When orthorhombic Sr2ZrTiO6 (space group Amm2, no. 38) (initial space group Amm2) is calculated with DFT-PBE (remark: doubtful), the electron effective mass is 0.79 mₑ.
We ran DFT-PBE on rhombohedral In3Ga2P4As (space group R3m, no. 160) and found that its calculated minimum vertical band gap is 0.297 eV.
We ran DFT-PBEsol on monoclinic Fe3CoNi8 (space group P2/m, no. 10) and found that its magnetization M is 1.27 Bohr magnetons per atom.
When Co3PdSi4 (space group R3) is calculated with PET-OMat-S (machine-learned potential), the average volume per atom is 11.7 Å3/atom.
We ran DFT-PBEsol on tetragonal Re2TeMoO12 (space group P4mm, no. 99) (remark: doubtful) and found that its mean nearest-neighbour distance is 1.824 Å.
When trigonal Al2CS (space group P3m1, no. 156) is calculated with PBE0, the calculated bandgap energy is 3.23 eV.
When hexagonal W3MoS8 (space group P-6m2, no. 187) (-1.2% uniaxial deformation along [0001]) is calculated with GFN1-xTB (tight binding), the calculated bandgap energy is 0.80 eV. Measurements on Mo0.25W0.75S2 (alloy, P63/mmc) find an optical gap of 1.9 eV (1 layer, reflectance contrast at room temperature).
When orthorhombic Zn3WN4 (space group Pmn2_1, no. 31) (under biaxial strain of -1.2% in the (100) plane) is calculated with DFT-PBEsol (remark: doubtful), the electron effective mass is 0.84 mₑ.
When TaNb3N4 (space group Pmm2) (-1.5% biaxial strain in the (001) plane, other dimensions held) is calculated with DFT-PBEsol, the DOS near E_F (about ±0.2 eV) is 0.189 states/eV per atom, the strain energy per atom is 12.97 meV atom⁻¹ and the mean in-plane stress (negative in compression) is -13.50 GPa.
When trigonal HfTaAlC (space group P-3m1, no. 164) is calculated with DFT-PBE, the ΔE_f is -0.64 eV/atom.
We ran DFT-PBEsol on tetragonal Fe5Co2MnNi2 (space group P4/mmm, no. 123) and found that its average volume per atom is 10.9 Å3/atom.
When tetragonal K2SnGeCl6 (space group P4/mmm, no. 123) (external pressure of 2 GPa) is calculated with PET-OMAD-S (machine-learned potential), the average volume per atom is 28.2 Å3/atom.
When antifluorite K2Se (space group Fm-3m) (+3% biaxial strain in the (001) plane) is calculated with DFT (LDA), the electron effective mass is 0.30 mₑ.
We ran DFT-PBE on orthorhombic SnGeO4 (space group Cmmm, no. 65) (under biaxial strain of -2% in the (001) plane) and found that its d_max from O to its first coordination shell is 2.061 Å and its lattice strain perpendicular to the (001) planes is 1.464 %.
When trigonal Ba2HfSnSe6 (space group P-3m1, no. 164) is calculated with DFT-PBEsol, the average volume per atom is 27.5 Å3/atom.
When wurtzite SiGe (space group P63mc) is calculated with DFT-PBE, the Voigt–Reuss–Hill shear modulus is 54.96 GPa, the aggregate Young's modulus Y (VRH) is 132.5 GPa and the total energy with respect to the Pmm2 structure is 16.61 meV atom⁻¹.
We ran DFT (r2SCAN) on an isolated sheet of VSe2 (lattice fixed to that of VS2) and found that its DOS near E_F (about ±0.2 eV) is 0.777 states/eV per atom.
We ran DFT-PBEsol on tetragonal Ba2ZrPbO6 (space group I4/m, no. 87) (+1.6% (001) biaxial strain, out-of-plane dimension fixed) (remark: doubtful) and found that its direction-averaged hole mass m_h (harmonic mean) is 2.436 mₑ.
When rhombohedral CoAl (space group R-3m, no. 166) (under biaxial strain of -0.5% in the (0001) plane) is calculated with DFT-PBE, the average Fermi velocity is 2.623 10⁵ m/s, the spin polarisation near the Fermi level is -43.44 %, the maximum spin magnetic moment on a single atom is 1.403 μ_B, the strain energy per atom is 0.629 meV atom⁻¹ and the mean in-plane stress (negative in compression) is -1.456 GPa.
We ran DFT-PBEsol on rock-salt TaC and found that its Fermi-level density of states is 0.315 states/eV per atom and its average Fermi velocity is 9.829 10⁵ m/s.
We ran rigid-ion Morse (force field) on ilmenite-type ZnGeO3 and found that its C44 is 56.96 GPa.
When monoclinic MgHg2CoO4 (space group Cm, no. 8) is calculated with optB88-vdW, the magnetization M is 0.00 Bohr magnetons per atom.
We ran DFT-PBE on rhombohedral HgZnSeTe (space group R3m, no. 160) (remark: doubtful) and found that its Voigt–Reuss–Hill shear modulus is 13.68 GPa, its aggregate Young's modulus Y (VRH) is 36.91 GPa, its C11 is 57.86 GPa, its C12 is 31.99 GPa, its C13 is 28.15 GPa and its C33 is 75.31 GPa.
When trigonal InPO4 (space group P3_121, no. 152) (lattice fixed to that of InAsO4) is calculated with vdW-DF-cx, the calculated bandgap energy is 3.16 eV. When unstrained InPO4 (orthorhombic, Cmcm) is measured, the band gap is 4.5 eV.
We ran DFT (r2SCAN) on tetragonal BaCaHf2O6 (space group P4/mmm, no. 123) and found that its calculated bandgap energy is 4.24 eV.
We ran MACE-MPA-0 (machine-learned potential) on an isolated sheet of Sn4S5Te2Se (biaxial strain ε_∥ = +1%) and found that its strain energy per atom is 1.906 meV atom⁻¹ and its average in-plane stress (tensile positive) is 0.705 N/m.
We ran DFT-PBEsol on InGaAl2AsSb3 (space group Pm) (+2% uniaxial strain along [010], other dimensions held) and found that its strain energy per atom is 3.141 meV atom⁻¹ and its σ (uniaxial, tension positive) is 1.764 GPa.
We ran DFT-PBE on orthorhombic Hf2CoNi2Si4 (space group Imm2, no. 44) (external pressure of 6 GPa) and found that its cell length a is 3.931 Å, its cell parameter along the b axis is 6.817 Å, its lattice parameter c is 9.535 Å, its mass density is 8.392 g cm⁻³, its mean nearest-neighbour distance is 2.393 Å and its shortest bond length from Ni to its first coordination sphere is 2.331 Å.
When FeNiB (space group Cm) is calculated with DFT-PBE, the average volume per atom is 9.0 Å3/atom.
When trigonal LaTiAl2O6 (space group P-3m1, no. 164) is calculated with MACE-MPA-0 (machine-learned potential), the average volume per atom is 11.7 Å3/atom.
When an isolated sheet of V2SiO2 is calculated with RPBE, the magnetization M is 0.63 Bohr magnetons per atom.
We ran DFT-PBE on hexagonal SiC (space group P-6m2, no. 187) and found that its DOS near E_F (about ±0.2 eV) is 0.290 states/eV per atom and its average Fermi velocity is 10.67 10⁵ m/s.